Task: estimate the HLE17 result for Ta2TiSi3C6 (P3m1) (+3% biaxial strain in the (11-20) plane, other dimensions held) (remark: doubtful: the average over energy may be far from the value at the Fermi level itself, and can even change the other way).
Answer: N(E) within ~0.4 eV of E_F 0.340 states/eV per atom

Task: estimate the PET-MAD-S 1.6 (machine-learned potential) result for Mg2Ni3Si (R-3m).
Answer: volume 12.9 Å^3/atom

Q: What does r2SCAN meta-GGA give for InSb (C2/m)?
A: The volume is 27.2 Å^3/atom.
Measurements on InSb (F-43m) find a volume of 33.98 Å³/atom (diffraction).

Task: estimate the MACE-MPA-0 (machine-learned potential) result for CaHfPb2O6 (F-43m).
Answer: formation energy from the elements -2.17 eV atom⁻¹

Q: What does SevenNet-l3i5 (machine-learned potential) give for Co3Sn4 (R-3m)?
A: The C44 is 19.37 GPa, the isotropic Poisson ratio (VRH) is 0.406, the aggregate compressional wave velocity V_P is 3.786 km s⁻¹, the polycrystalline transverse sound velocity is 1.506 km s⁻¹ and the elastic-constant Debye temperature T_D is 195.1 K.

Q: What does SCAN give for L12 Fe3Ga (-1% uniaxial strain along [110])?
A: The net magnetization is 1.82 μB/atom.

Task: estimate the MACE-MPA-0 (machine-learned potential) result for MgSc2N (P63/mmc).
Answer: lowest q = 0 optical phonon frequency ν_opt (minus sign if imaginary) 27.86 cm-1

Q: What does r2SCAN+D3(BJ) give for F (R-3m) (at 2 GPa) (remark: doubtful: two programs disagree under rVV10)?
A: The volume is 12.3 Å^3/atom.

Task: estimate the HSE12 result for Ir2Ga2Sn (P-3m1).
Answer: C33 296.1 GPa, C44 37.37 GPa, isotropic Poisson ratio (VRH) 0.364, aggregate compressional wave velocity V_P 4.480 km s⁻¹, polycrystalline transverse sound velocity 2.073 km s⁻¹ and elastic-constant Debye temperature T_D 270.2 K

Q: What does EAM (force field) give for Ta3W4 (R3m)?
A: The bulk modulus B is 254 GPa.

Task: estimate the DFT (PBEsol) result for Ta2Cu3 (I4/mmm).
Answer: N(E) within ~0.2 eV of E_F 0.811 states/eV per atom

Task: estimate the PET-OMAD-S+D3(BJ) (machine-learned potential) result for HgCd2S2Se (R3m).
Answer: C44 12.44 GPa, isotropic Poisson ratio (VRH) 0.393, aggregate compressional wave velocity V_P 3.608 km s⁻¹, polycrystalline transverse sound velocity 1.514 km s⁻¹ and elastic-constant Debye temperature T_D 173.8 K